Computed values

r2SCAN gives NaLaNiWO₆ (P2₁/m, #11) a lattice constant a of 5.516 Å, a lattice constant b of 5.488 Å and a lattice constant c of 7.823 Å.
PBEsol gives a lead substitutional on aluminum in Pd₃Al (I4/mcm, #140) (1 in 8) a substitution energy of 1.87 eV.
PBEsol predicts that the Mg₂TiAu₃(101) surface (P4/mmm, #123) (6.0 Å film) has a largest spin moment on one atom of 0.758 μB.
AM05 predicts that the La₂PdO₂(100) surface (I4/mmm, #139) (7.9 Å film) has an electron affinity of 1.83 eV.
r2SCAN predicts that FeRh4AuGa2 (P4/mmm) (remark: doubtful: it relaxed to a cell whose proportions differ from the given one's by over 8%) has a theoretical band gap of 0.00 eV.
rev-vdW-DF2 gives a neutral vacant tantalum site in Ta₂WV₃C₆ (C2/m, #12) (24-atom cell, from the pure elements) (remark: doubtful: it includes the strain energy of another functional's geometry) a formation energy of 4.31 eV.
r²SCAN+D3(BJ) predicts that an aluminum substitutional on tin in TiSnTaSe₆ (P3m1, #156) (1 in 4) has a lattice constant a of 3.595 Å, a lattice constant c of 18.47 Å, a mean distance from the doped site to its 6 nearest neighbours of 2.543 Å and a change in volume per atom of -1.809 %.
TASK gives a zinc substitutional on aluminum (site 3 of 8) in Al₈PAs₅Sb₂ (Cm, #8) (1 in 24) a theoretical widest gap near the Fermi level of 1.554 eV and a theoretical gap between filled and empty levels of 0.000 eV.
B1WC gives Cd3ZnSe3Te (Pm) a theoretical widest gap near the Fermi level of 1.435 eV and a theoretical gap between filled and empty levels of 1.435 eV.
PBEsol+DMFT predicts that Hf₂ZrV₂Se₁₀ (C2/m, #12) has a largest lasting moment of a d shell in the paramagnet of 1.187 μB, a largest instantaneous moment of a d shell of 2.046 μB and a mass enhancement of the quasiparticles of 1.921.
PBEsol predicts that TlTaF₆ (Fm3̄m, #225) has a formation energy of -2.95 eV/atom.
PBEsol gives a sulfur substitutional on nitrogen (site 3 of 4) in Hf₆ZrN₇ (C2/m, #12) (1 in 21) a substitution energy of 2.57 eV.
PBEsol+SOC predicts that the (111) surface of CrRh3 (Pm-3m) (4.3 Å film) (remark: doubtful: it includes the strain energy of another functional's geometry) has a surface energy of 2.49 J/m2.
MS0 gives the Hf₂TiRh₃(101) surface (P4/mmm, #123) (8.8 Å film) (remark: doubtful: it includes the strain energy of another functional's geometry) a surface energy of 2.28 J/m2.
HISS gives Ba₂AuInO₄ (P4/mmm, #123) a theoretical widest gap near the Fermi level of 3.174 eV and a theoretical gap between filled and empty levels of 3.174 eV.
vdW-DF3-opt1 gives a beryllium substitutional on copper in 3R-copper(I) gallium oxide (14.3% Be) a theoretical widest gap near the Fermi level of 0.711 eV and a theoretical gap between filled and empty levels of 0.000 eV. Measurements on undoped CuGaO2 (R-3m) find a band gap of 2.55 eV (powder, optical absorption).
PBEsol+D3(BJ) gives Cu₂ZnGeS₂Te₂ (P1, #1) (remark: doubtful: the gap is so narrow that the bands may be crossed or inverted) a theoretical band gap of 0.13 eV.
vdW-DF-C09 gives the (10-10) surface of LuIrAl (P-62m) (6.0 Å film) (remark: doubtful: it includes the strain energy of another functional's geometry) a surface energy of 2.03 J/m2.
HSEsol gives the (001) surface of TaPt2 (I4/mmm) (12.6 Å film) (remark: doubtful: it includes the strain energy of another functional's geometry) a surface energy of 2.80 J/m2.
SevenNet-l3i5 (machine-learned potential) predicts that Zr substituting for Ti (site 2 of 2) in Ti3NiS6 (P-31c) (1 in 12) has a substitution energy of -0.20 eV.
PBEsol predicts that the (10-10) surface of Pd6AlSn2 (P-62m) (18.2 Å film) has a surface energy of 1.40 J/m2.
rev-vdW-DF2 gives the Rh₄PdAl₅(110) surface (P4/mmm, #123) (4.2 Å film) (remark: doubtful: it includes the strain energy of another functional's geometry) a surface energy of 2.04 J/m2.
LDA+U gives the rosiaite-type manganese(II) antimonate(112̄0) surface (10.4 Å film) a magnetic moment of 0.56 μB/atom.
r2SCAN gives a neutral nickel-on-yttrium antisite (14-fold site) in Y₅Ni₂Bi (Fmmm, #69) (32-atom cell) a density of states within about 0.4 eV of the Fermi level of 0.898 states/eV per atom.
HSE06 gives the (11-20) surface of Pd2NiAu (R-3m) (5.5 Å film) (remark: doubtful: the cells may be in different spin or electronic states, so their differences needn't come from the stated change) a density of states within about 0.2 eV of the Fermi level of 0.291 states/eV per atom, a spin polarisation near the Fermi level of -23.54 % and a largest spin moment on one atom of 1.433 μB.
LDA gives HfZrTi₂S₈ (P2/m, #10) (remark: doubtful: it includes the strain energy of another functional's geometry) a formation energy of -1.67 eV/atom.
LDA predicts that the YZnNiGe₂(100) surface (I4̄m2, #119) (4.0 Å film) has a work function of 4.30 eV.
r2SCAN gives CaMg₃CuSe₅ (Imm2, #44) a density of 4.531 g/cm³, a mean distance to the nearest neighbour of 2.687 Å, a lattice constant a of 3.873 Å, a lattice constant b of 5.535 Å, a lattice constant c of 19.54 Å and a mean distance from Mg to its 6 nearest neighbours of 2.752 Å.
rVV10 predicts that a neutral S vacancy (site 1 of 4) in W2S2SeTe (P3m1) (36-atom cell, from the pure elements) has a formation energy of 3.64 eV.
WC predicts that the Li₂PbGeSe₄(100) surface (I4̄2m, #121) (10.3 Å film) (remark: doubtful: it includes the strain energy of another functional's geometry) has a surface energy of 0.42 J/m2.
HSE06 predicts that a neutral nitrogen self-interstitial in ZnGa₂SnN₄ (Pmm2, #25) (32-atom cell) has a theoretical widest gap near the Fermi level of 0.604 eV, a theoretical gap between filled and empty levels of 0.406 eV, a net spin moment of the cell of 1 μB and a largest spin moment on one atom of 0.229 μB.
LDA predicts that Cd₉Al₂Zn₁₃O₂₄ (P3, #143) (far pair) (remark: doubtful) has a net spin moment of the cell of 0.000 μB.